Computed values

When rhombohedral HfSrCO [R3m] is calculated with DFT (PBE), the atomic volume is 15.2 Å³/atom. We ran DFT (PBEsol) on the (010) surface of Ge2N2O [Cc] (5.4 Å film) and found that its calculated minimum direct band gap is 2.684 eV. When fcc Sc is calculated with r2SCAN meta-GGA, the atomic volume is 25.2 Å³/atom. When Sc (Fm-3m) is measured, the volume is 23.41 Å³/atom (diffraction). We ran revTPSS on rhombohedral AlP (0001) [R3̄m] (d_slab = 19.7 Å) and found that its surface formation energy is 1.58 J/m2. When Bi substituting for Ge (site 10 of 11) in SnGe11 [P3m1] (1 in 44) is calculated with DFT (PBE), the calculated E_gap (HOMO-LUMO) is 0.000 eV. When a sheet of BiSbTe2Se [R3m] (3 layers) is calculated with r2SCAN+D3(BJ) (remark: doubtful), the ionisation energy is 5.63 eV. When an atomically thin sheet of trigonal HfSTe [P3m1] (N = 4 layers) is calculated with PBE+D3(BJ), the average nearest-neighbor distance ⟨dNN⟩ is 2.652 angstrom, the thickness t measured between outermost atomic centres is 22.00 angstrom and the mean interlayer distance is 6.254 angstrom. When trigonal ordered HgS₀.₅Se₀.₅ (112̄0) [P3m1] (d_slab = 6.4 Å) is calculated with PET-OMAD-S (machine-learned potential), the surface formation energy is 0.18 J/m2. When monoclinic NbTaScYO₈ [P2] is calculated with MACE-MPA-0 (machine-learned potential), the θD from elastic constants is 405.4 K. We ran DFT (PBE) on cubic Bi₂Cs [Fd3̄m] (remark: doubtful) and found that its N(E) within ~0.4 eV of EF is 0.599 states/eV per atom. When a neutral Ge-on-Sn antisite defect (GeSn) in trigonal SnSi₃C₂Ge₂ [P3m1] (32-atom simulation cell) is calculated with DFT (PBEsol), the mean radial shift ⟨Δr⟩ of the defect's first neighbours (negative if inward) is -0.135 angstrom and the greatest distance moved by any host atom is 0.143 angstrom. We ran MACE-MPA-0 (machine-learned potential) on tetragonal PbSn₂O₄ [P4₂/mbc] and found that its c44 is 18.27 GPa, its maximum zone-centre vibrational frequency of the computational cell is 443.5 1/cm, its formation energy referenced to the P42/mbc phases of Pb₃O₄ and Sn₃O₄ is 188.5 meV/atom and its νH is 0.354. When monoclinic BiSbSe₂Te [C2/m] is calculated with SevenNet-0+D3(BJ) (machine-learned potential), the atomic volume is 28.9 Å³/atom. When rhombohedral Ga₂Cr₃Nb₃ [R32] is calculated with DFT (PBEsol), the calculated density is 8.354 g/cm³, the average nearest-neighbor distance ⟨dNN⟩ is 2.486 angstrom, the cell length a is 6.885 angstrom, the cell parameter along the c axis is 8.341 angstrom, the average bond length from Cr to its 14 closest atoms is 2.815 angstrom and the average bond length from Nb to its 14 closest atoms is 2.823 angstrom. When tetragonal ordered Ge₀.₅Si₀.₅S₂ [I4̄] is calculated with MACE-MPA-0 (machine-learned potential), the c44 is 22.14 GPa, the maximum zone-centre vibrational frequency of the computational cell is 450.1 1/cm, the νH is 0.224, the longitudinal sound velocity vl (polycrystalline) is 4.093 km/s, the transverse elastic wave velocity in the polycrystal is 2.441 km/s and the θD from elastic constants is 277.7 K. We ran DFT (PBE) on orthorhombic Al₂ScYN₄ [Cmmm] (remark: doubtful: the cell and its end members may not have kept one structure) and found that its formation energy referenced to the Cmmm phases of YSc₃N₄ and YAl₃N₄ is 161.2 meV/atom. When an atomically thin sheet of Ga₅AlSe₃S₃ is calculated with r2SCAN meta-GGA, the average in-plane Young's modulus of the sheet is 81.88 N/m. When orthorhombic ordered W₀.₅Mo₀.₅Si₂ (1 0 0) [Cmmm] (d_slab = 4.5 Å) is calculated with DFT (PBEsol), the vacuum work function is 4.36 eV. We ran DFT (PBE) on tetragonal Cd₂SiGeAs₄ [I4̄] and found that its transverse elastic wave velocity in the polycrystal is 2.377 km/s and its θD from elastic constants is 267.0 K. When the (010) surface of LiSbSe2 [Cm] (5.7 Å film) is calculated with SevenNet-0 (machine-learned potential) (remark: doubtful), the surface formation energy is 0.05 J/m2. When a neutral Ta-on-Mo antisite in TaWMoN3 [R3] (24-atom cell, from the pure elements) is calculated with DFT-LDA (remark: doubtful: it includes the strain energy of another functional's geometry), the formation enthalpy is -1.75 eV. When a (0 0 1)-oriented surface of low cristobalite (SiO₂) (d_slab = 8.5 Å) is calculated with DFT-LDA, the ionisation energy is 8.17 eV. In experiments on SiO2 (amorphous), the ionisation energy is 9.4 eV. When trigonal Mo₃TiC₂N₂ (112̄0) [P3̄m1] (d_slab = 4.3 Å) is calculated with DFT-LDA, the calculated band gap is 0.00 eV. We ran LAK on a neutral native As interstitial (Asᵢ) in monoclinic AlIn₄P₄As [Cm] (30-atom simulation cell) and found that its maximum spin magnetic moment on a single atom is 0.235 μ_B. When rhombohedral NiFeSi₄ (112̄0) [R3̄m] (d_slab = 5.7 Å) is calculated with DFT (PBEsol) (remark: doubtful), the calculated band gap is 0.00 eV. We ran DFT-LDA on a neutral As-on-In antisite defect (AsIn) in orthorhombic AlGaIn₂As₄ [Pmm2] (relative to the pure elements, supercell of 32 atoms) (remark: doubtful: it includes the strain energy of another functional's geometry) and found that its formation enthalpy is 1.68 eV. When orthorhombic NaKTe (0 0 1) [Pnma] (d_slab = 18.8 Å) is calculated with DFT (PBE), the average nearest-neighbor distance ⟨dNN⟩ is 3.231 angstrom, the distance between the top and bottom atomic planes of the slab is 17.39 angstrom and the smallest interatomic separation is 3.016 angstrom. When a neutral Cs vacancy defect (VCs) in rock-salt CsCl (32-atom simulation cell) is calculated with mBJ (remark: doubtful), the net spin magnetic moment per cell is 1 μ_B. When N at the O position (NO) in monoclinic H₄FeO₂Cl₂ [C2/m] (25% N doping) is calculated with PW91, the net spin magnetic moment per cell is 9 μ_B and the maximum spin magnetic moment on a single atom is 3.687 μ_B. When an atomically thin sheet of orthorhombic ordered GeS₀.₅Se₀.₅ [Pmc2₁] (N = 3 layers) is calculated with optB86b-vdW (remark: doubtful), the electron affinity is 3.60 eV. When a neutral Ga vacancy defect (VGa) in rhombohedral ordered Sc₀.₅Ga₀.₅N [R3̄m] (biaxially strained by +1% in the (0001) plane ({111} in cubic notation), cell of 28 atoms) is calculated with HSEsol (remark: doubtful), the net spin magnetic moment per cell is 2.994 μ_B. We ran r2SCAN+rVV10 on tetragonal ordered Hf₀.₅Ti₀.₅O₂ (1 0 0) [I4̄m2] (d_slab = 7.8 Å) (remark: doubtful: it includes the strain energy of another functional's geometry) and found that its surface formation energy is 1.05 J/m2.